Simulation summary

According to vdW-DF-cx, EuPO4 [P21/c] has an a of 6.369 Å, a b of 6.911 Å, a cell parameter along the c axis of 8.057 Å and a unit-cell angle β of 126.33 degrees. As measured, it has b = 6.862 Å (diffraction, on the paper's own axes).

According to AM05, FeB-type lanthanum monosilicide [Pnma] has an a of 8.351 Å, a b of 3.961 Å and a cell parameter along the c axis of 5.984 Å. In experiments on it, a = 8.392, b = 3.999, c = 6.062 Å (X-ray diffraction, on the paper's own axes).

According to BLYP, rhombohedral copper(I) chromite (CuCrO2) [R-3m] has an a of 3.029 Å and a cell parameter along the c axis of 17.377 Å. In experiments on it, a = 2.973, c = 17.086 Å (delafossite 3R, ceramic, 300 K, hexagonal setting, powder XRD).

At the hybrid DFT (HSE06) level, millerite (NiS) [R3m] shows an a of 9.879 Å and a cell parameter along the c axis of 3.158 Å. In the lab, it shows a = 9.616, c = 3.152 Å (millerite, 298 K, X-ray diffraction).

According to DFT (PBE), tetragonal CoZr2 [I4/mcm] has an a of 6.330 Å and a cell parameter along the c axis of 5.521 Å. In experiments on CoZr2 (I4/mcm), a = 6.367, c = 5.513 Å (CuAl2 type).

At the hybrid DFT (HSE06) level, orthorhombic VMgLiO4 [Cmcm] shows an a of 5.630 Å, a b of 8.567 Å and a cell parameter along the c axis of 6.213 Å. Experiment gives it a = 5.628, b = 8.612, c = 6.238 Å (293 K, diffraction, on the paper's own axes).

According to r2SCAN+U, rhombohedral trinickel tellurate (Ni3TeO6) [R3] has an a of 5.117 Å and a cell parameter along the c axis of 13.805 Å. In experiments on it, a = 5.106, c = 13.762 Å (295 K, X-ray powder diffraction).

At the LAK level, tetragonal Ag2KSbS4 [I-42m] shows an a of 6.951 Å and a cell parameter along the c axis of 8.882 Å. When Ag2KSbS4 (I-42m) is measured, a = 6.886, c = 8.438 Å (diffraction).

At the r2SCAN0 level, marcasite-type RuP2 [Pnnm] shows an a of 5.080 Å, a b of 5.868 Å and a cell parameter along the c axis of 2.860 Å. In experiments on RuP2 (Pnnm), a = 5.117, b = 5.891, c = 2.871 Å (diffraction, on the paper's own axes).

At the BLYP level, Na3VB6O13 [P212121] (remark: it relaxed far from the starting structure) shows an a of 7.820 Å, a b of 10.448 Å and a cell parameter along the c axis of 13.049 Å. Experiment gives it a = 7.736, b = 10.188, c = 12.57 Å (273 K, diffraction, on the paper's own axes).

According to BLYP, CsCl-type AlSc has an a of 3.414 Å. In experiments on AlSc (Pm-3m), a = 3.45 Å (CsCl type, 298 K).

At the r2SCAN+rVV10 level, orthorhombic GaTb4SbS9 [Aea2] shows an a of 13.485 Å, a b of 13.820 Å and a cell parameter along the c axis of 14.037 Å. In the lab, it shows a = 13.53, b = 13.85, c = 14.05 Å (293 K, diffraction, on the paper's own axes).